Calculated properties

| Compound | Symmetry | System | Theory | Remark | Calculated VBM–CBM gap [eV] | expt. |
|---|---|---|---|---|---|---|
| ilmenite-type cadmium titanium oxide | - | - | HSE | - | 4.7 | CdTiO3 (R-3): band gap 3.98 eV (film, 125.07 nm, UV-Vis transmission) |
| AgGaTe2 | I-42d | - | LDA | - | 0.3 | band gap 1.32 eV (chalcopyrite, direct) |
| PbZnO2 | P21/m | - | HSE | - | 2.7 | - |
| rhombohedral indium gallium oxide InGaO₃ | R3̄ | at 16 gigapascals | GW (G₀W₀@PBE) | - | 3.8 | InGaO3 (β-Ga2O3 type, C2/m) at ambient pressure: band gap 3.3 eV (approximate) |
| trigonal ordered AlAs₀.₅Sb₀.₅ | P3m1 | - | r²SCAN+D3(BJ) | - | 0.9 | - |
| 10H-ZnS | P63mc | - | PBEsol0 | - | 3.8 | ZnS (phase not stated): band gap 3.8 eV (298 K) |
| 6H-SiC | P63mc | started as P63mc (form 2) | GGA-PBE | - | 2.0 | band gap 3.0 eV (6H, indirect) |
| rhombohedral scandium bismuth aluminum oxide ScBi₂AlO₆ | R3 | +2% (0001) biaxial strain | HSE | - | 4.2 | - |
| hexagonal BaZrS₃ (barium zirconium trisulfide) | P6₃/mmc | using the BaZrSe₃ cell parameters | GGA-PBE | - | 0.3 | unstrained BaZrS3 (Pnma): band gap 1.92 eV (single crystal, 295 K, band-to-band photoluminescence) |
| tetragonal BeGeAs₂ | I4̄2d | - | PBE0@PBE | - | 1.9 | - |
| HfSnS2Se2 | P3m1 | +2% biaxial strain in the (0001) plane, other dimensions held | HSE06@PBE | - | 1.0 | - |
| tetragonal copper gold antimonide CuAu₂Sb₂ | I4/mmm | - | GGA-PBE | - | 0.0 | - |
| triclinic indium gallium aluminum antimonide InGaAlSb₃ | P1 | Cm ordering | GGA-PBEsol | doubtful: the gap is so narrow that the bands may be crossed or inverted | 0.1 | - |
| 2H-LiNbS₂ | P6₃/mmc | at 8 gigapascals | TPSS | - | 0.7 | - |
| orthorhombic ordered Zr₀.₅Ti₀.₅O₂ | Cmmm | -2% (001) biaxial strain | GW (G₀W₀@PBEsol) | - | 3.6 | unstrained Zr0.5Ti0.5O2 (alloy, Pbcn): band gap 3.65 eV (diffuse reflectance at room temperature) |
| hexagonal SnC (tin monocarbide) | P6₃mc | - | GW (G₀W₀@PBEsol) | - | 1.4 | - |
| antifluorite dimagnesium germanide | Fm3̄m | - | GW (G₀W₀@PBE) | - | 0.5 | band gap 0.54 eV (antifluorite, 298 K) |
| YSc2InN4 | I4/mmm | - | HSEsol | - | 1.6 | - |
| HfTiSe4 | P21/m | P21/m order with 25% unlike pairs | r²SCAN | - | 0.6 | - |
| orthorhombic tungsten titanium oxide WTiO₄ | Pnc2 | - | LDA | - | 0.0 | - |
| rhombohedral ordered Sn₀.₂₅Ge₀.₇₅ | R3m | - | GGA-PBEsol | - | 0.0 | - |
| monoclinic ordered In₀.₇₅Al₀.₂₅As | Cm | applied [001]–[010] shear of +1.5% | SCAN | - | 0.6 | - |
| chalcopyrite cadmium silicon diarsenide | - | +4.5% (001) biaxial strain | r²SCAN | - | 0.7 | unstrained CdSiAs2 (chalcopyrite, I-42d): band gap 1.6 eV (298 K) |
| orthorhombic ordered PbZr₀.₅Ti₀.₅O₃ | Pmm2 | +1.2% (010) biaxial strain | HSE | - | 3.7 | - |